Within r²SCAN+rVV10, Ho2CrO2S4 [P21/c] (remark: 4f moments left out) is found to have a maximum magnetic moment on an individual atom of 2.38 μB, a saturation magnetic polarisation Js of 0.16 T, an absolute DOS spin polarization at EF of 100 % and an E(lowest non-FM order) − E(FM) of 7 meV per magnetic atom.

Within r2SCAN, CCs2I [I-42d] is found to have an incompressibility of 13 GPa.

Within r2SCAN, Bi2Mn2O3Se2 [I4/mmm] is found to have a maximum magnetic moment on an individual atom of 3.80 μB, a saturation magnetic polarisation Js of 0.00 T and an E(lowest non-FM order) − E(FM) of -226 meV per magnetic atom.

CHf6Zr2 [P-3m1] was studied in r2SCAN, where its enthalpy of formation equals -0.2 eV per atom.

Within PBEsol, TiCrMnC [P4/nmm] (remark: the magnetic order is undecided) is found to have a net spin moment of 0.0 μ_B/atom.

Within r2SCAN, Br6CaGe2 [P-31m] is found to have a volume of 31 Å³ per atom.

Within r2SCAN, CoAgGe [Pnma] (remark: the magnetic order is undecided) is found to have a maximum magnetic moment on an individual atom of 0.33 μB, a saturation magnetic polarisation Js of 0.00 T, an absolute DOS spin polarization at EF of 0.00 % and an E(lowest non-FM order) − E(FM) of -1 meV per magnetic atom.

Within r2SCAN, GaNTi [R-3m] is found to have an enthalpy of formation of -0.9 eV per atom.

Tc3Mn4Os [Pm] (double counting: fixed, kelvin: 600) was studied in PBEsol+DMFT at 600 K with a fixed double counting, paramagnetic, where its charge gap of the paramagnetic DMFT solution equals 0.0 eV, its maximum persistent local magnetic moment along one axis in the paramagnetic state (DMFT) equals 2.10 μB and its largest instantaneous local magnetic moment along one axis from DMFT equals 2.84 μB.

Within r²SCAN+rVV10, RbS2Sc [R-3m] is found to have a net spin moment of 0.0 μ_B/atom.

Within r²SCAN+rVV10, GaSnSbSe5 [Pnma] is found to have a mass per unit volume of 5.49 g/cm^3, an energy relative to competing phases of 17 meV/atom and an atomisation energy per atom of 3.31 eV per atom.

Within r2SCAN, AlNi2W [P-1] is found to have a volume of 13 Å³ per atom.

The (101) surface plane of α-cristobalite silicon(IV) oxide [P41212] was studied in r2SCAN, where its surface formation energy equals 1.2 J m⁻². Experiment gives SiO2 (amorphous) a mean surface energy of 0.259 J/m² (296 K, surface in air, HF solution calorimetry).

Within r2SCAN, PbOs2O6 [P-31m] is found to have an enthalpy of formation of -1.2 eV per atom.

Ni2O5Sr2 [Pbam] was studied in r²SCAN+U, where its incompressibility equals 115 GPa.

The (112) surface of RaCN2 [I4/mcm] was studied in r2SCAN, where its valence band maximum below the vacuum level equals 3.6 eV.

The (11-26) surface plane of CoRhS3 [R-3] (NM calculation) was studied in r2SCAN, where its surface formation energy equals 1.1 J m⁻².

The (10-2) surface plane of BrI2OTa [C2/m] was studied in r²SCAN+rVV10, where its surface formation energy equals 0.1 J m⁻².

Within r²SCAN+rVV10, BiLaO5Ru [P21/c] is found to have a volume of 13 Å³ per atom.

Ge5Mn3Zn2 [Cmcm] was studied in r2SCAN (remark: the magnetic order is undecided), where its net spin moment equals 0.7 μ_B/atom.

Within HSE06, high-temperature La2O6W is found to have a modulus of elasticity (HSE06) of 136 GPa, a modulus of rigidity from HSE06 of 51 GPa, a Heyd–Scuseria–Ernzerhof (HSE06) bulk modulus B of 130 GPa and a specific modulus of 19.8 GPa cm³/g.

B2CdCu2O6 [I-42m] was studied in r²SCAN+U, where its volume equals 11 Å³ per atom. In experiments on B2CdCu2O6 (P21/c), the volume is 10.79 Å³/atom (diffraction).

Within r2SCAN, AsCoV [F-43m] is found to have a volume of 14 Å³ per atom.

Within r2SCAN, B2Be3Si [Pn-3m] is found to have a net spin moment of 0.0 μ_B/atom.